Ti4PbSn (Amm2) was studied in DFT-PBEsol, where its volume equals 18.0 Å³/atom.

Within DFT-PBEsol, the (010) surface of Cd3O2Cl2 (P21/c) (10.1 Å film) is found to have an electron affinity of 4.83 eV.

Within r²SCAN+SOC, a ZnPt2MgSr(100) slab (I-4m2) (slab thickness = 8.3 Å) is found to have a work function of 3.49 eV.

In4RhLa3 (Im-3m) was studied in BEEF-vdW, where its density of states within about 0.4 eV of the Fermi level equals 1.161 states/eV per atom and its highest zone-centre vibration of the computed cell equals 149.0 cm⁻¹.

Within HSE12s, CuPd2Mg6 (P-3m1) is found to have a calculated band gap of 0.00 eV.

Within DFT-HSE06, YbZnPb (P63mc) (remark: doubtful) is found to have a density of states within about 0.2 eV of the Fermi level of 0.112 states/eV per atom.

The point defect Cd_In in BiInAg4 (F-43m) (1 out of 4) was studied in DFT-r2SCAN, where its lattice constant a equals 7.936 Å, its mean distance from the doped site to its 16 nearest neighbours equals 3.319 Å and its change in volume per atom equals -0.731 %.

The point defect In_Ge (next to 3 Ge and 1 Sn) in ordered Sn0.6Ge0.4 (Cm) (1 out of 12) was studied in MACE-MPA-0 (machine-learned potential), where its substitution energy equals -0.05 eV.

Within DFT-HSE06, a triiron boride(010) slab (Pnma) (slab thickness = 6.5 Å) is found to have a net moment of 2.03 μB/atom.

Titanium-site vanadium in C11b PdTi2 (1 out of 18) was studied in DFT-r2SCAN, where its density of states within about 0.4 eV of the Fermi level equals 0.739 states/eV per atom.

A neutral W vacancy (next to 4 Mo and 4 Ta) in TaW4Mo3 (Pmmm) (32-atom cell) was studied in DFT-r2SCAN, where its density of states within about 0.4 eV of the Fermi level equals 0.484 states/eV per atom.

Au substituting for Al in AlN (Fm-3m) (1 in 16) was studied in DFT-r2SCAN, where its lattice constant a equals 4.089 Å, its mean distance from the doped site to its 6 nearest neighbours equals 2.171 Å and its change in volume per atom equals 3.866 %.

Within DFT-PBEsol, a NiScP(100) slab (Pnma) (slab thickness = 6.3 Å) is found to have a surface energy of 2.25 J/m2.

Al4GaInP2Sb4 (Cm) was studied in r²SCAN+D3(BJ)-ATM+SOC, where its calculated band gap equals 0.93 eV.

The point defect Si_Mn in L12 Pt3Mn (1 out of 8) was studied in DFT-r2SCAN, where its density of states within about 0.4 eV of the Fermi level equals 0.673 states/eV per atom, its spin polarisation near the Fermi level equals 13.83 %, its net spin moment of the cell equals 31.71 μB and its largest spin moment on one atom equals 4.140 μB.

Ba3Ga2Si4 (C2/m) was studied in r²SCAN+SOC, where its density of states within about 0.2 eV of the Fermi level equals 0.406 states/eV per atom.

The point defect Hf_Zr^{0} in ordered Hf0.5Zr0.5Ge (R-3m) (28-atom cell, chemical potentials of the pure elements) was studied in DFT-HSE06 (remark: doubtful: it includes the strain energy of another functional's geometry), where its defect formation energy equals 0.35 eV.

Within HISS, a Rh3Ta(0001) slab (P6_3/mmc) (slab thickness = 8.8 Å) is found to have a calculated band gap of 0.00 eV.

Within DFT (LDA), the point defect Ge_Sn in SnLa4Sb2 (I-42d) (1 out of 4) (remark: doubtful: it includes the strain energy of another functional's geometry) is found to have a substitution energy of 0.01 eV.

Within SevenNet-l3i5 (machine-learned potential), the point defect Mg_Ti in WNb4TiC4 (P-1) (1 out of 4) is found to have a substitution energy of 2.68 eV.

Within DFT-PBEsol, the (100) surface of Ni3Cu4 (C2/m) (5.4 Å film) is found to have a work function of 4.54 eV.

Zr2CoNiPd2Ge3 (Amm2) was studied in PET-OMat-S (machine-learned potential), where its bulk modulus equals 147 GPa.

Within HISS, a Zn4Cu2Mg(10-11) slab (R-3m) (slab thickness = 10.8 Å) (remark: doubtful: it includes the strain energy of another functional's geometry) is found to have a surface energy of 1.03 J/m2.

Within PET-OMAD-S (machine-learned potential), a neutral S-on-Se antisite (site 2 of 5) in TaSn2SSe5 (P3m1) (36-atom cell, from the pure elements) (remark: doubtful: it includes the strain energy of another functional's geometry) is found to have a defect formation energy of -0.19 eV.

The point defect Ir_Ta in M-type gadolinium tantalate (C2/c) (1 out of 4) was studied in DFT-PBEsol (remark: doubtful), where its net spin moment of the cell equals 30 μB.

Within Stillinger-Weber (force field), cadmium sulfide (Cm) is found to have a volume of 24.8 Å³/atom. Experimentally, CdS (F-43m) has a volume of 24.81 Å³/atom (diffraction).

Ni2Fe2Co3 (Cm) was studied in DFT-HSE06, where its density of states within about 0.4 eV of the Fermi level equals 0.450 states/eV per atom, its spin polarisation near the Fermi level equals -52.55 % and its largest spin moment on one atom equals 3.114 μB.

Within DFT-r2SCAN, Ga4N3As (Cm) is found to have a lattice constant a of 12.57 Å, a lattice constant b of 3.377 Å, a lattice constant c of 5.883 Å, a density of 5.928 g/cm³, a mean distance to the nearest neighbour of 2.023 Å and a β of the conventional cell of 117.4 °.

Al4In3P2As5 (Cm) was studied in DFT-PBEsol, where its elastic Debye temperature equals 326.0 K and its hole mass (harmonic mean over directions) equals 0.195 m_e.

a Zn3S2Te(100) slab (Imm2) (slab thickness = 9.9 Å) was studied in HSEsol (remark: doubtful: it includes the strain energy of another functional's geometry), where its surface energy equals 0.39 J/m2.

Within DFT (LDA), Ni3Sb2As2 (P21/c) is found to have a density of states within about 0.4 eV of the Fermi level of 0.517 states/eV per atom.

Within SOGGA, Ru2ZrBa3O9 (P6_3/mmc) (remark: doubtful: it includes the strain energy of another functional's geometry) is found to have an energy of formation of -2.40 eV/atom.